crystal, space group, case, method, remark, result, observed
m-hafnium oxide, -, -, r2SCANh, -, calculated energy gap 5.42 eV, band gap 5.8 eV (monoclinic)
AlB2N3, Cmc21, +2% biaxial strain in the (001) plane, PBEsol, -, mean atomic volume 7.4 Å³ per atom, -
Cu3Au-type SnNi3, -, +0.8% strain applied along the [001] axis, SCAN+rVV10, -, mean atomic volume 12.3 Å³ per atom, unstrained SnNi3 (Pm-3m): volume 13.03 Å³/atom (diffraction)
TaW3B4 (tantalum tungsten boride), "Pmm2, No. 25", -, LAK, doubtful: it includes the strain energy of another functional's geometry, enthalpy of formation -0.43 eV atom⁻¹, -
dititanium carbide, "Fd-3m, No. 227", -, r²SCAN, -, resistivity ρ at 300 K 27.6 micro-ohm cm, -
intermetallic Ir3PtSn8, "Pm-3m, No. 221", -, LDA, doubtful: it includes the strain energy of another functional's geometry, enthalpy of formation -0.36 eV atom⁻¹, -
Nb3Ni, Pm-3n, -, SevenNet-l3i5 (machine-learned potential), -, enthalpy of formation -0.05 eV atom⁻¹, -
PtS2Cl2, "C2/m, No. 12", +0.8% strain applied along the [010] axis, r2SCAN+D3(BJ), -, min. optical phonon freq. at Γ (imag. as negative) 102.7 cm-1, -
RbNa2CuO2 (rubidium sodium copper oxide), "I4/mmm, No. 139", -, r²SCAN, -, enthalpy of formation -1.25 eV atom⁻¹, -
intermetallic Sc2ZrPdPt2, "C2/c, No. 15", -, PBEsol, -, density of states within about 0.4 eV of the Fermi energy 0.526 states/eV per atom, -
Sn2HfGeO8, "Imm2, No. 44", -, PBEsol, -, mean atomic volume 11.6 Å³ per atom, -
B7P2As3Sb2, R3m, -, LDA, -, calculated smallest valence-to-conduction band gap at the same k-point 1.325 eV, -
Cs2AgRhCl6 (cesium silver rhodium chloride), "Fm-3m, No. 225", -, PBEsol, without LO-TO splitting, ω_max(Γ) 303 cm-1, -
cubic boron phosphide, -, -0.8% strain applied along the [001] axis, SCAN0, -, mean atomic volume 11.4 Å³ per atom, unstrained BP (F-43m): volume 11.77 Å³/atom (diffraction)
Rb2NaLiBr4, P4mm, -, PET-MAD-S 1.6 (machine-learned potential), -, mean atomic volume 33.8 Å³ per atom, -
intermetallic CoPt4Ni, "P4/mmm, No. 123", +2.25% strain applied along the [100] axis, r²SCAN, -, total magnetic moment per atom 0.74 μB per atom, -
InGa2P3 (indium gallium phosphide), "I-4m2, No. 119", (001) plane strained biaxially by +3%, PET-OMat-S (machine-learned potential), -, mean atomic volume 23.3 Å³ per atom, -
PbCdSn2Te4, C2/m, -, r²SCAN, -, lattice parameter along the a axis 14.77 Å; cell parameter along the b axis 4.501 Å; unit cell dimension c 7.801 Å; theoretical density 6.933 g/cm³; mean nearest-neighbour (NN) spacing 3.123 Å; cell angle beta (conventional cell) 99.74 °, -
GaAlB2N4, R3m, +1% biaxial strain in the (0001) plane, PBEsol on HSE06 bands with spin–orbit coupling, -, "300 K electron mobility averaged over x, y and z 173.6 cm2/V·s; electron mobility (strain-plane average, 300 K) 148.5 cm2/V·s; μe at 300 K (⊥ strained plane) 223.7 cm2/V·s", -
YHgO6I, P312, -, HSE06+BSE, -, binding energy E_bind of the lowest momentum-direct exciton 0.735 eV, -
half-Heusler BiPdDy, -, -, HSEsol, not the ground state, min. optical phonon freq. at Γ (imag. as negative) 125.2 cm-1, -
SrAl2H2, P-3m1, -, LDA, -, mean atomic volume 15.4 Å³ per atom, volume 16.75 Å³/atom (diffraction)
In4Co4BiSb3 (indium cobalt bismuth antimonide), "P-43m, No. 215", +1% strain applied along the [110] axis, PBEsol, -, density of states within about 0.4 eV of the Fermi energy 0.751 states/eV per atom; strain energy 0.626 meV atom⁻¹; uniaxial tensile stress (negative in compression) 1.040 GPa, -
C15 ZrCo2, Fd-3m, +1.6% uniaxial strain along [001], PBEsol, -, calculated energy gap 0.00 eV, -